Calculated properties

crystal	symmetry	system	functional	remark	result	experiment
BeCN2	I-4m2	-	PBEsol	without LO-TO splitting	highest optical phonon frequency at Γ 2128 cm⁻¹	-
tetragonal LaVO4	I41/amd	titanium-on-vanadium substitution, 1 out of 6	PBEsol	-	theoretical largest Eg near the Fermi energy 2.977 eV; theoretical energy separation between the highest filled and lowest empty states 0.000 eV	undoped LaVO4 (monoclinic monazite, P21/c): band gap 3.5 eV (powder)
Ti3Cu2Al	P4/mmm	-	LDA	-	DOS near EF (about ±0.4 eV) 1.078 states/eV per atom	-
Na5GaGe2	P21/m	-	r2SCAN	-	theoretical lowest direct band-gap energy E_dir 0.905 eV	-
LuZnSn2	-	thin (100)-oriented layer, around 8 angstroms thick, outermost lutetium swapped out for scandium	PBEsol	-	work function Φ 4.14 eV	-
Fe2PdNi2	P4/mbm	(100) surface, 13.5 Å film	MACE-MPA-0 (machine-learned potential)	-	surface energy per unit area 2.00 J/m2	-
(111)-oriented Sr2RuH6 surface	Fm-3m	film thickness 13.0 Å	HSE06	-	theoretical band gap 3.39 eV	-
Nb6Mo5Mn	Immm	neutral interstitial hydrogen, 24-atom cell, chemical potentials of the pure elements	r2SCAN	-	defect formation energy -0.19 eV	-
Y2AuCuSi2	P-6m2	(11-20) surface, 6.3 Å film	PET-MAD-S 1.6 (machine-learned potential)	-	surface energy per unit area 1.59 J/m2	-
Pd4Au2Cu5	C2/m	(001) surface, 11.6 Å film	HSE06	-	work function Φ 4.56 eV	-
Ta2NbB6	P-31m	lead-on-tantalum substitution, 1 out of 6	HISS	-	DOS near EF (about ±0.4 eV) 0.268 states/eV per atom	-
BaGa2Si2	Cmcm	-	r2SCAN	-	DOS near EF (about ±0.4 eV) 0.156 states/eV per atom	-
CsKPdH4	I-4m2	strontium-on-cesium substitution, 1 out of 4	r2SCAN0	doubtful	cell spin magnetic moment 0.250 Bohr magnetons; maximum local spin moment 0.016 Bohr magnetons	-
Y9Al3N2	P-3m1	neutral Al vacancy (site 2 of 2), 28-atom cell	HSE06	-	DOS near EF (about ±0.4 eV) 0.639 states/eV per atom	-
(100)-oriented In4SnTe5 surface	I4/mmm	film thickness 8.8 Å	r2SCAN	-	mean distance to the closest neighbouring atom 2.970 Å	-
ZrW4Mo5	P4/mmm	(110) surface, 4.5 Å film	vdW-DF3-opt2	-	work function Φ 4.64 eV	-